DFT results

Q: What does Boltzmann equation in r²SCAN, with Bi's mass set to 121.8 give for BiO(PO4) (P212121) (temperature: 300, mass of: Bi, mass: 121.8)?
A: The wave-like tunneling fraction of the lattice thermal conductivity at 300 K from the Boltzmann transport equation in r2SCAN with the mass of one element altered is 6.22 %, the Γ_4ph/Γ_total of heat-carrying phonons at 300 K (r2SCAN, BTE, mass of one element changed) is 11.3 %, the phonon mean free path at 50% cumulative lattice thermal conductivity at 300 K (BTE, r2SCAN, one element's mass changed) is 39.1 nm, the a-axis lattice thermal conductivity κ_lat at 300 K with mass substitution on one element (r2SCAN, phonon BTE) is 5.01 W/m-K, the r2SCAN lattice thermal conductivity κ_lat in the b direction at 300 K from the Boltzmann transport equation with one element's mass altered is 2.92 W/m-K and the κ_ph ∥ c (300 K, phonon BTE, DFT-r2SCAN, modified mass for one element) is 3.69 W/m-K.

Q: What does HSE06, of the electrons alone, at long wavelengths give for barium molybdenum oxide (Ba₃Mo₂O₉) (#15)?
A: The optical anisotropy Δn is 0.104 and the refractive index (RI) is 2.024.

Task: estimate the HSE06+D3 result for calcium tin oxide (CaSnO₃) (#148).
Answer: volume 13 Å³ per atom
Experimentally, it has a volume of 13.29 Å³/atom (diffraction).

Task: estimate the r²SCAN+U result for Cu₂Mg(PO₄)₂ (#2).
Answer: formation energy per atom -2.1 eV/atom

Task: estimate the r²SCAN result for a (101̄1) slab of Fe₈Al₃ intermetallic (#166).
Answer: work function 4.1 eV

Q: What does r²SCAN+U give for alpha-MnMoO₄ (#12)?
A: The crystal density is 4.14 g/cc and the signed distance to the hull of all other phases (positive above) is 18 meV/atom.
Experimentally, it has a density of 4.05 g/cm³ (α, 297 K, pycnometry).

Q: What does r²SCAN give for vanadium tungsten boride (VW₂B₄) (#71)?
A: The volume is 9 Å³ per atom.

Q: What does r²SCAN give for calcium fluoride (CaF₂) (#225)?
A: The high-frequency dielectric constant ε_∞ (r2SCAN) is 2.19.
When CaF2 (Fm-3m) is measured, the electronic permittivity is 2.05.

Q: What does r²SCAN+rVV10 give for the (11-20) surface of ZrTe (P-6m2)?
A: The work function is 3.7 eV.

Q: What does r²SCAN give for Ta₃Al intermetallic (#223)?
A: The net magnetization is 0.0 μB per atom.

Q: What does r²SCAN give for Na3InF6 (P21/c)?
A: The formation energy per atom is -2.9 eV/atom.

Task: estimate the HSE06 result for rubidium scandium indium oxide (Rb₂Sc₂In₂O₇) (#162).
Answer: theoretical minimum direct energy gap 4.21 eV

Q: What does phonons alone in r²SCAN, at 300 K give for zinc titanium nitride (Zn₂Ti₅N₃) (#166)?
A: The electron mean free path λ at 300 K (r2SCAN, with any SOC correction) is 5.7 nm and the r2SCAN electron-phonon resistivity at 300 K, SOC-corrected where applicable is 51.43 micro-ohm cm.

Q: What does r²SCAN give for MgHf2 (I4/mmm)?
A: The crystal density is 9.31 g/cc, the signed distance to the hull of all other phases (positive above) is 18 meV/atom, the cohesive energy per atom is 4.80 eV/atom and the N(E_F) is 0.43 per eV per atom.

Task: estimate the r²SCAN+rVV10 result for the (100) surface of KAuSe2 (P4/mbm).
Answer: ionization energy 5.5 eV

Task: estimate the r²SCAN+D4 result for AlSiSe (#166).
Answer: shear elastic modulus 23 GPa and Young's modulus of elasticity 57 GPa

Q: What does r²SCAN give for mercury zinc sulfide (HgZnS₂) (#160)?
A: The largest eigenvalue of κ_lat (r2SCAN, phonon BTE, T = 300 K) is 1.96 W/m-K.

Q: What does r²SCAN, for the best-conducting or the mean polarisation give for uranium hafnium nitride (UHf₄N₆) (#63) (remark: above a zero of ε1 at 2.28 eV that is too damped to count)?
A: The energy ħω_pl of the lowest plasma resonance (highest-conductivity or mean polarisation) is 15.26 eV.

Task: estimate the r²SCAN+rVV10 result for the (010) surface of Zr3ZnN (Cmcm).
Answer: work function 4.0 eV

Q: What does r²SCAN+U with the gap of HSE06, with independent particles give for gadolinium copper oxide (Gd₃CuO₆) (#2)?
A: The Im(ñ) of the film at 193 nm is 0.52 and the real part of the film's complex refractive index at 193 nm is 2.09.

Q: What does PBEsol give for antiperovskite La3InO (Pm-3m)?
A: The electron-phonon resistivity at 300 K along the direction of highest conductivity is 21.63 micro-ohm cm, the ratio of the largest to the smallest principal resistivity is 1.00, the electron-phonon resistivity at 77 K in the Ziman approximation is 3.99 micro-ohm cm, the temperature coefficient of resistivity (TCR) due to electron-phonon scattering at 300 K is 0.357 % per K, the Drude transport lifetime τ_tr at T = 300 K is 14.5 fs and the ħω_p (PBEsol) is 3.95 eV.

Task: estimate the G₀W₀@r²SCAN result for Ag₂ZnGeTe₄ (#82) (start: r²SCAN).
Answer: minimum over k of E_c(k) − E_v(k) in r2SCAN-based G0W0 0.85 eV and energy difference between the lowest direct and fundamental quasiparticle gaps (G₀W₀, r²SCAN starting point) 0.00 eV

Task: estimate the r²SCAN+rVV10 result for Rb3In2As2 (Immm).
Answer: net magnetization 0.0 μB per atom

Task: estimate the r²SCAN result for cobalt boride (CoB) (#62) (wavelength: 633, thickness: 10) (remark: only rough, in a semimetal).
Answer: principal plasma energy ratio ħω_p,mid/ħω_p,max 0.97